DFT results

ScAlN2 (I41/amd), at 12 GPa | DFT (PBEsol) (remark: without LO-TO splitting) | highest optical phonon frequency at Γ: 670 1/cm
monoclinic ordered InP0.5Sb0.5 (No. 12) | DFT-LDA | electronic DOS in a window of about ±0.2 eV centered on the Fermi energy: 0.471 states/eV per atom | average band velocity magnitude at E_F: 8.224 10⁵ m/s | VRH shear modulus G: 25.55 GPa | Young's modulus E in the Hill approximation: 68.36 GPa | ν_H: 0.338 | longitudinal wave velocity of the polycrystalline aggregate: 3.920 km/s
cubic RaHfO3 (No. 221) | DFT (PBEsol) | ν_H: 0.239 | longitudinal wave velocity of the polycrystalline aggregate: 5.499 km/s | aggregate shear-wave velocity V_S: 3.220 km/s | Debye temperature derived from elastic moduli: 433.2 K
tetragonal MgIn2SnAs4 (No. 121), under an applied pressure of 2 GPa | HSE06 hybrid DFT | theoretical E_g (direct): 1.032 eV
monoclinic Cd2Zn2SeS3 (No. 5) | PET-OMAD-S (machine-learned potential) | VRH shear modulus G: 23.45 GPa | Young's modulus E in the Hill approximation: 62.76 GPa | ν_H: 0.338 | longitudinal wave velocity of the polycrystalline aggregate: 4.429 km/s | aggregate shear-wave velocity V_S: 2.191 km/s | Debye temperature derived from elastic moduli: 259.2 K
hexagonal CsScS2 (No. 194), under an applied pressure of 1.5 GPa | r2SCAN meta-GGA | relative volume change: -2.765 %
ZrMoS3Te (P3m1) | LDA (VWN) | net magnetic moment μ: 0.00 μB/atom
trigonal Ni2Al2Ge (No. 164) | MACE-MPA-0 (machine-learned potential) | heat of formation: -0.46 eV/atom
Ti4NbCo (P4/mmm) | HSEsol | wavenumber of the lowest-lying optical phonon at the Brillouin zone centre (negative if imaginary): 103.0 1/cm
rhombohedral Ti2CuAl3 (No. 166), (11-20) biaxial strain, ε = +0.75% | r2SCAN meta-GGA | (11-20) out-of-plane strain: -0.352 %
tetragonal Ti3PdAg2 (No. 123) | r2SCAN meta-GGA | cell volume per atom: 16.5 A^3/atom
BiSe (Fm-3m) | DFT (PBEsol) (remark: without LO-TO splitting) | highest optical phonon frequency at Γ: 107 1/cm [expt.: BiSe (P-3m1): highest zone-centre phonon = 156 cm⁻¹ (single crystal, Raman at room temperature)]